ordered Sn0.5Ge0.5S0.5Se1.5 (space group Pm) was studied in PET-MAD-S 1.6+D3(BJ) (machine-learned potential) (remark: without LO-TO splitting), where its top zone-centre optical mode equals 320 cm-1.
TiTaO4 (space group I-4m2) was studied in DFT-PBE, where its highest spin magnetic moment among all atomic sites equals 0.644 Bohr magnetons.
ordered LiTa0.5Nb0.5O3 (space group C2) was studied in revPBE (remark: doubtful: the cell and its end members may not have kept one structure), where its mixing energy relative to LiNbO3 and LiTaO3 in the C2/m structure equals 0.586 meV atom⁻¹.
A (111)-oriented surface of MgZr3 (space group Pm-3m) (7.7 Å film) was studied in EAM (force field), where its surface energy γ equals 1.3 J/m^2.
A (11-20)-oriented surface of MnZnOTe (space group P3m1) (5.9 Å film) was studied in DFT-PBE, where its average nearest-neighbor distance equals 2.117 angstrom, its film thickness measured between the outermost atomic centers equals 4.903 angstrom and its minimum interatomic distance equals 1.920 angstrom.
A vanadium dopant on a Ge site (next to 2 S and 2 Se) in ordered GeS0.5Se1.5 (space group C2) (1 in 12) was studied in DFT (r2SCAN), where its total spin moment per cell equals 1 Bohr magnetons and its highest spin magnetic moment among all atomic sites equals 0.990 Bohr magnetons.
Within DFT (r2SCAN), the V_Sb⁰ defect in Sr2GaSbO6 (space group I4/m) (40-atom cell) is found to have a theoretical widest band gap in the vicinity of the Fermi level of 2.460 eV and a theoretical HOMO-LUMO gap of 0.000 eV. Experimentally, undoped Sr2GaSbO6 (I4/m) has a band gap of 3.52 eV (powder, 295 K, diffuse reflectance).
Within DFT-PBEsol, Ga substituting for Zn in ZnIn2S4 (space group I41/amd) (1 in 4) is found to have a unit-cell edge length a of 7.528 angstrom, a c lattice constant of 10.56 angstrom, an average nearest-neighbor distance at the 4-coordinate dopant site of 2.351 angstrom and a relative change in volume per atom of 0.901 %.